Crystal  Symmetry  System  Method  Remark  Electron affinity [eV]  expt.
F₂NaRb  #123  (110) surface, 13.2 Å thick film  r²SCAN  -  0.5  -
vacancy-ordered double perovskite Rb2SnBr6  Fm-3m  (111) surface, 18.4 Å film  PBE0@PBE  -  4.3  -
CdMg₄O₅  #71  (010) surface, 4.3 Å thick film  LDA  -  3.1  -
Al₅AsP₄  #44  (100) surface, 7.8 Å thick film  GGA-PBEsol  -  4.4  -
CGeSi₆  #156  (112̄0) surface, 7.4 Å thick film  GGA-PBEsol  -  4.4  -
MoSe₄W  #59  nanosheet, 2-layer-thick film  LDA  -  4.1  -
zinc-blende mercury telluride  -  (110) surface, 4.6 Å thick film  GGA-PBE  -  3.6  HgTe (F-43m): electron affinity 5.5 eV
silver oxide (Ag₂O)  -  (111)-oriented film, ca. 8 Å thick, outermost oxygen exchanged for selenium  HSE06@PBE  -  4.1  -
magnesium silicon nitride (MgSiN₂)  #160  (112̄0) surface, 4.6 Å thick film  HSE06@PBE  -  3.4  -
CrBr2  C2/m  sheet, 2 layers  r2SCAN+rVV10  not the ground state  4.4  -
hafnium silicate (HfSiO₄)  #65  (010) surface, 13.1 Å thick film  rSCAN  -  5.4  -
wurtzite gallium nitride  #186  (101̄0) surface, 11.0 Å thick film  HSE06@PBE  -  3.7  electron affinity 4.06 eV ((10-10) face, scanning tunnelling spectroscopy in vacuum)